How well do first-principles methods describe Nb2Te4O13 (P-1)?

### Volume
| source | value | notes |
|---|---|---|
| r2SCAN | 14.71 Å³/atom | calculated |
| lab | 14.45 Å³/atom | diffraction |